* AlGa3P2Sb2 in Amm2, No. 38: MACE-MPA-0 (machine-learned potential) E_form -0.27 eV/atom
* ZrSi3O8 in P3: PET-OMAD-S (machine-learned potential) atomic volume 18.6 Å³ per atom
* BaHfO2S in P4/mmm, No. 123: SevenNet-0 (machine-learned potential) E_form -2.76 eV/atom
* CdSnO3 in Pnma: r²SCAN calculated E_gap 1.56 eV [measured: optical gap = 3.0 eV (at an unstated temperature)]
* Cs2Na2O4V in C2/m, No. 12: r²SCAN calculated gap between occupied and unoccupied bands at the sampled k-points (may overestimate the band gap, reported as 0 below 0.1 eV) 1.58 eV
* NaFeO2 in C2/m, +1.6% biaxial strain in the (100) plane: AM05 largest local spin magnetic moment μ_spin 3.810 Bohr magnetons [measured: unstrained NaFeO2 (β, Pna21): ordered moment = 4.2 μB (for Fe, 290 K)]
* Bi2CrMnYb in P3m1, No. 156, biaxially strained by +1% in the (0001) plane: GGA-PBE atomic volume 27.0 Å³ per atom
* CoTi in Pm-3m, No. 221: GGA-PBEsol (remark: not the ground state; doubtful) spin polarization near the Fermi level 16.32 %